formula, symmetry, case, functional, remark, result, experiment
dolomite CaMgC2O6, -, -1% biaxial strain in the (0001) plane, PBEsol, -, minimum optical phonon frequency ω_min at the Γ point (imaginary modes negative) 143.2 cm-1; directionally averaged lattice thermal conductivity κL at room temperature 7.025 W/m-K; 300 K lattice thermal conductivity (LTC) transverse to the c axis 7.473 W/m-K; c-axis κ_lat at room temperature 6.127 W/m-K; lattice thermal conductivity (κxx + κyy + κzz)/3 at room temperature with one isotope per element 7.069 W/m-K, "CaMgC2O6 (R-3): thermal conductivity = 5.1 W/(m K) (polycrystal, 308 K, measured on a machined disk); unstrained CaMgC2O6 (dolomite, R-3): thermal conductivity = 4.7 W/(m K) (single crystal, in the basal plane, 298 K), thermal conductivity = 4.3 W/(m K) (single crystal, along c, 298 K)"
MgCNi3, Pm-3m, -2.4% biaxial strain in the (001) plane, PBEsol, -, volume 10 Å³ per atom, -
rock-salt rubidium chloride, -, -, LDA, -, VRH shear modulus G 9.77 GPa; aggregate Young's modulus Y (VRH) 25.53 GPa; elastic stiffness coefficient c11 53.90 GPa; elastic stiffness coefficient c12 5.95 GPa; elastic stiffness coefficient c44 4.81 GPa; Poisson's ratio from the Hill-averaged bulk and shear moduli 0.306, "shear modulus = 7.63 GPa, Young's modulus = 19.73 GPa (NaCl structure, polycrystal, 298 K, Voigt-Reuss-Hill average of single-crystal constants, from single-crystal elastic constants), C11 = 36.45 GPa (rock salt, single crystal), C12 = 6.3 GPa (295 K), C44 = 4.6 GPa (rocksalt), Poisson's ratio = 0.268 (298.15 K)"
indium(I) iodide (InI), Cmcm, at 2 GPa, LDA, -, electron effective mass 0.14 m₀, -
Fe3Ag, Pm-3m, -, PBEsol, -, E_form 0.4 eV per atom, -
Na3As-type sodium antimonide, -, +2% biaxial strain in the (0001) plane, GW (G0W0@PBE), -, theoretical energy band gap 0.9 eV, "Na3Sb (hexagonal, Na3As type, P63/mmc): band gap = 1.1 eV (n-type)"
alpha-Ti, P63/mmc, -1.2% biaxial strain in the (0001) plane, PBEsol, -, εzz (z normal to the (0001) plane) 1.056 %, -
w-boron nitride, P6_3mc, +1.5% shear strain between [11-20] and [0001], AM05, -, electron effective mass 0.41 m₀, -
LaAl2Sb2, P-3m1, on the lattice of LaAl2Ge2, r2SCAN, -, average nearest-neighbor distance 2.655 angstrom; average distance from the Sb site to its 4 nearest neighbors 2.564 angstrom, -
AlB2N2P, P3m1, -, BLYP, -, "elastic stiffness coefficient c33 486.1 GPa; elastic stiffness coefficient c44 102.1 GPa; Poisson's ratio from the Hill-averaged bulk and shear moduli 0.261; polycrystalline P-wave velocity 10.36 km/s; speed of sound (shear waves, polycrystal) 5.894 km/s; Debye temperature from elastic wave velocities 901.9 K", -
CaNi2Si2, I4/mmm, -, PBE, -, D(E) averaged from about 0.2 eV below to about 0.2 eV above EF 0.598 states/eV per atom, -
RhCuAl2, P4/mmm, -, PBEsol, -, D(E) averaged from about 0.2 eV below to about 0.2 eV above EF 0.291 states/eV per atom; average electron speed at the Fermi level 7.411 10⁵ m/s; VRH shear modulus G 73.17 GPa; aggregate Young's modulus Y (VRH) 191.5 GPa; elastic stiffness coefficient c11 230.3 GPa; elastic stiffness coefficient c12 132.0 GPa, -
RhAg, P3m1, -, LDA, -, D(E) averaged from about 0.2 eV below to about 0.2 eV above EF 1.022 states/eV per atom; average electron speed at the Fermi level 3.491 10⁵ m/s, -
LiPN2, I-42d, at 10 GPa, PBEsol, -, minimum optical phonon frequency ω_min at the Γ point (imaginary modes negative) 362.3 cm-1; directionally averaged lattice thermal conductivity κL at room temperature 62.52 W/m-K; 300 K lattice thermal conductivity (LTC) transverse to the c axis 59.19 W/m-K; c-axis κ_lat at room temperature 69.17 W/m-K; lattice thermal conductivity (κxx + κyy + κzz)/3 at room temperature with one isotope per element 65.49 W/m-K, -
B2 AuZn, -, +1% uniaxial strain along [111], PBE, -, "ρ0λ within the basal plane 8.515 10⁻¹⁶ Ω m²; c-axis resistivity scaling figure of merit (ρ0λ) 8.192 10⁻¹⁶ Ω m²; ΔE vs. the undeformed cell 0.944 meV per atom; uniaxial stress (+ tensile, − compressive) 1.854 GPa", -
rock-salt zirconium monocarbide, Fm-3m, -1.5% biaxial strain in the (001) plane, LDA, without LO-TO splitting, top zone-centre optical mode 496 cm-1, "unstrained ZrC (Fm-3m): zone-centre TO phonon = 13 THz (zone-centre optical mode, TO and LO not distinguished)"